DFT results

When cubic In5La3O12 (Ia-3d) is calculated with DD-r²SCANH with spin-orbit coupling, the calculated band gap is 4.65 eV.
We ran DFT-HSE06 on BiMnVO5 (P-1) and found that its calculated band gap is 2.85 eV. As measured, it has a band gap of 1.8 eV (powder, diffuse reflectance).
When orthorhombic Ba2La2Se5 (Cmce) is calculated with DFT-HSE06, the calculated band gap is 2.13 eV.
We ran DD-r²SCANH with spin-orbit coupling on trigonal AlGaN2 (P3m1) and found that its calculated band gap is 5.00 eV.
We ran r²SCAN+rVV10 on Ce2NiRh3 (R-3m) and found that its calculated band gap is 0.00 eV.
We ran DFT-HSE06 on monoclinic CaGe8Mn4O4S24Sr7 (Cm) and found that its calculated band gap is 3.45 eV.
We ran DFT-HSE06 on cubic AsF6Na (Fm-3m) and found that its calculated band gap is 8.10 eV.
We ran DFT-r2SCAN on tetragonal B2CoTa2 (P4/mbm) and found that its calculated band gap is 0.00 eV.
We ran DFT-HSE06 on RuC4O4 (Ibam) and found that its calculated band gap is 3.11 eV.
We ran DFT-HSE06 on NaLiZnP2O7 (P21/c) and found that its calculated band gap is 6.42 eV.
We ran DFT-HSE06 on cubic K2O3Sn2 and found that its calculated band gap is 1.75 eV.
We ran r²SCAN0 on orthorhombic Ba23O32PdSr8 (Pmmm) (spin-paired calculation) and found that its calculated band gap is 3.23 eV.
We ran DD-RSH-CAM with spin-orbit coupling on tetragonal AgCdInMgTe4 (I-4) and found that its calculated band gap is 1.83 eV.
We ran DFT-HSE06 on CdAl4Sb4S (I-4) and found that its calculated band gap is 1.67 eV.
We ran HSE06+D3 on orthorhombic O7STe2 (Pmn2_1) and found that its calculated band gap is 5.02 eV.
When PbHg2I6 (C2/c) is calculated with DFT-HSE06, the calculated band gap is 2.48 eV.
When orthorhombic AgCu2PS4 (Pmn2_1) is calculated with DFT-HSE06, the calculated band gap is 2.48 eV.
We ran HSEsol on triclinic Hg3Mg8Se12Sn (P1) and found that its calculated band gap is 1.20 eV.
We ran DD-r²SCANH with spin-orbit coupling on sulvanite-type Cu3S4Ta (P-43m) and found that its calculated band gap is 3.20 eV. Measurements on it find a band gap of 2.83 eV (powder, optical spectroscopy).
We ran DD-r²SCANH with spin-orbit coupling on PbMg15Zn16S32 (I-4m2) and found that its calculated band gap is 3.24 eV.
We ran DFT-HSE06 on Ag8Zn3CoSc4F28 (P-1) and found that its calculated band gap is 3.19 eV.
When orthorhombic CuGaMnS3 (C222_1) is calculated with r²SCAN+rVV10, the calculated band gap is 1.69 eV.
We ran DD-r²SCANH with spin-orbit coupling on monoclinic O16SnZn15 (Cm) and found that its calculated band gap is 2.25 eV.
We ran DFT-HSE06 on triclinic F48In8P7Pt (P1) and found that its calculated band gap is 1.96 eV.